Simulation summary

Task: estimate the HSE06+D3 result for trigonal Bi2STeCl2 (P3m1) ([0001] axis strained by +2%, remaining dimensions unchanged) (remark: without LO-TO splitting).
Answer: highest zone-center phonon frequency 252 cm⁻¹

Task: estimate the hybrid DFT (HSE06) result for monoclinic RhCo2Y2Si (C2/m) (remark: without LO-TO splitting).
Answer: highest zone-center phonon frequency 333 cm⁻¹

Task: estimate the DFT (LDA) result for tetragonal ZnTl2GeS4 (I-42m) (remark: without LO-TO splitting).
Answer: highest zone-center phonon frequency 384 cm⁻¹

Task: estimate the DFT-PBEsol result for orthorhombic AlIn3As4 (Pmm2) (remark: without LO-TO splitting).
Answer: highest zone-center phonon frequency 339 cm⁻¹

Task: estimate the GFN1-xTB (tight binding) result for tetragonal Ga3P2As (I-4m2) (-3% (001) biaxial strain, out-of-plane dimension fixed) (remark: without LO-TO splitting).
Answer: highest zone-center phonon frequency 361 cm⁻¹

Task: estimate the PET-OMAD-S (machine-learned potential) result for K4TeSe (P4/mmm) (remark: without LO-TO splitting).
Answer: highest zone-center phonon frequency 145 cm⁻¹

Task: estimate the PET-OMat-S (machine-learned potential) result for tetragonal Rh4TiTa3 (I4/mmm) (remark: without LO-TO splitting).
Answer: highest zone-center phonon frequency 243 cm⁻¹

Task: estimate the DFT (r2SCAN) result for chalcopyrite AlCuS2 (under uniaxial strain of +1% in the [001] direction) (remark: without LO-TO splitting).
Answer: highest zone-center phonon frequency 441 cm⁻¹
When unstrained AlCuS2 (I-42d) is measured, the highest zone-centre phonon is 446 cm⁻¹ (single crystal, 300 K, Raman scattering).